[GGA-PBEsol] D019 ZrNi3 (space group P63/mmc): volume per atom = 13 Å³ per atom; vs experiment: volume 13.13 Å³/atom (diffraction)
[r²SCAN] ZrNi4Ge2 (space group P42/mnm), (310) surface, no spin: specific surface energy = 2.0 J m⁻²
[G0W0@r²SCAN (with r²SCAN's spin-orbit coupling added)] Sn2ZrO6 (space group P-31m, #162): computed E_g^dir (G0W0+SOC) = 5.40 eV, computed E_g,dir − E_g (G0W0+SOC) = 0.00 eV
[r²SCAN] Ca2CuGa (space group P21/m): E_form = -0.3 eV/atom
[r²SCAN] AlFeMn (space group P6_3/mmc, #194): E_form = -0.2 eV/atom
[r²SCAN] BiAlB2O6 (space group C2, #5): depth of the hole polaron level = 2.43 eV, self-trapping energy for holes = 0.842 eV
[r²SCAN+rVV10] Ca2MgZn3 (space group R-3m): E_form = -0.2 eV/atom
[r²SCAN] Al54AsN53 (space group R3): E_form = -1.6 eV/atom
[r²SCAN] Cu2SrGeS4 (space group P3_221, #154), (01-12)-oriented surface: E_ad (intact H2, r2SCAN) = -0.11 eV
[r²SCAN] Cd2HgS3 (space group Cc, #9): optical dielectric constant calculated with r2SCAN = 6.55
[r²SCAN] TiV3C (space group Pnma): volume per atom = 12 Å³ per atom
[r²SCANh] Mg8Cd4Zn3SnS16 (space group I-4m2): magnetic moment per atom = 0.0 μ_B/atom